Simulation summary

Calculations on neutral V_Mg in ReMgSr2O6 (space group Fm-3m) (simulation box of 40 atoms) with PW91 (remark: doubtful) yield a density of states within about 0.4 eV of the Fermi level of 0.231 states/eV per atom, a net spin moment of the cell of 0.090 μB and a largest spin moment on one atom of 0.017 μB. Calculations on Fe3Y (space group R-3m) with r2SCAN meta-GGA yield a density of states within about 0.4 eV of the Fermi level of 0.743 states/eV per atom, a spin polarisation near the Fermi level of -57.78 % and a largest spin moment on one atom of 2.607 μB. In experiments on it, the ordered moment is 1.77 μB (polycrystal, for Fe, 2 K, mean over Fe sites). With DFT (PBEsol), we obtain for Pb substituting for Pt in L12 Fe3Pt (space group Pm-3m) (12.5% Pb) a density of states within about 0.4 eV of the Fermi level of 1.175 states/eV per atom, a spin polarisation near the Fermi level of -33.02 %, a net spin moment of the cell of 64.24 μB and a largest spin moment on one atom of 2.572 μB. Calculations on Ti5C2N3 (space group I4/mmm) with DFT-LDA yield a density of states within about 0.4 eV of the Fermi level of 0.346 states/eV per atom. Calculations on Pb substituting for As (next to 3 Hf and 6 Ru) in Hf3Ru3As2P (space group P3) (1 in 6) with DFT (PBEsol) yield a density of states within about 0.4 eV of the Fermi level of 0.472 states/eV per atom. Calculations on a neutral N interstitial in Ni3N (space group P6322) (24-atom cell) with DFT (PBEsol) yield a density of states within about 0.4 eV of the Fermi level of 0.601 states/eV per atom. Calculations on HfZrGe2S2 (space group P4mm) with r2SCAN meta-GGA (remark: doubtful) yield a density of states within about 0.4 eV of the Fermi level of 0.178 states/eV per atom. With DFT-LDA, we obtain for a neutral Se-on-Pd antisite (next to 6 Te) in Pd2Te2SeS (space group P3m1) (36-atom cell) a density of states within about 0.4 eV of the Fermi level of 0.456 states/eV per atom. Calculations on neutral La_i in In9MgLa2 (space group P-3m1) (simulation box of 36 atoms) with DFT (PBE) yield a density of states within about 0.4 eV of the Fermi level of 0.538 states/eV per atom. Calculations on neutral H_i in W4Ge3Si5 (space group Cm) (simulation box of 36 atoms) with DFT (PBE) yield a density of states within about 0.4 eV of the Fermi level of 0.176 states/eV per atom. Calculations on PtSnSSe3 (space group P3m1) with PBE+rVV10L yield a density of states within about 0.4 eV of the Fermi level of 0.196 states/eV per atom. With revPBE+D3(BJ), we obtain for CaCd3Si (space group P4/nmm) a density of states within about 0.4 eV of the Fermi level of 0.371 states/eV per atom. Calculations on Mo_Nb in NbTaTiC3 (space group P3m1) (1 in every 4 substituted) with DFT (PBE) yield a density of states within about 0.4 eV of the Fermi level of 0.345 states/eV per atom. With DFT (PBEsol), we obtain for B_C in Zr2CN (space group R-3m) (B doping level: 14.3%) a density of states within about 0.4 eV of the Fermi level of 0.253 states/eV per atom. Calculations on Sn_Ga in Bi2GaIn (space group P-4m2) (Sn doping level: 25%) with DFT-LDA yield a density of states within about 0.4 eV of the Fermi level of 0.321 states/eV per atom. With DFT (PBE), we obtain for a neutral C interstitial in YC6 (space group P63/mmc) (42-atom cell) a density of states within about 0.4 eV of the Fermi level of 0.201 states/eV per atom. Calculations on Al8CaBa (space group Cmmm) with WC yield a density of states within about 0.4 eV of the Fermi level of 0.303 states/eV per atom. Calculations on Si3C (space group P3m1) with LAK yield a density of states within about 0.4 eV of the Fermi level of 0.082 states/eV per atom. Calculations on P_S (next to 3 Ta) in TaMoS2Se2 (space group P3m1) (1 in every 8 substituted) with PBE+D3(BJ) yield a density of states within about 0.4 eV of the Fermi level of 0.364 states/eV per atom. With optB88-vdW, we obtain for Mo4ZrHf (space group F-43m) a density of states within about 0.4 eV of the Fermi level of 0.631 states/eV per atom. With DFT (PBEsol), we obtain for LiMg7 (space group Im-3m) a density of states within about 0.4 eV of the Fermi level of 0.381 states/eV per atom, a highest zone-centre vibration of the computed cell of 289.8 cm⁻¹ and an energy of mixing from Li and Mg in the Im-3m structure of -22.85 meV/atom. With optB88-vdW, we obtain for neutral Ti_Hf in Ti2Hf2CN3 (space group R-3m) (simulation box of 32 atoms) a density of states within about 0.4 eV of the Fermi level of 0.322 states/eV per atom. With WC, we obtain for W2NbTaO8 (space group Cmm2) a density of states within about 0.4 eV of the Fermi level of 0.380 states/eV per atom. Calculations on Ta2NbWO6 (space group Cm) with DFT-LDA yield a density of states within about 0.4 eV of the Fermi level of 0.276 states/eV per atom and an energy of mixing from TaNbO3 and TaWO3 in the Cm structure of -0.547 meV/atom.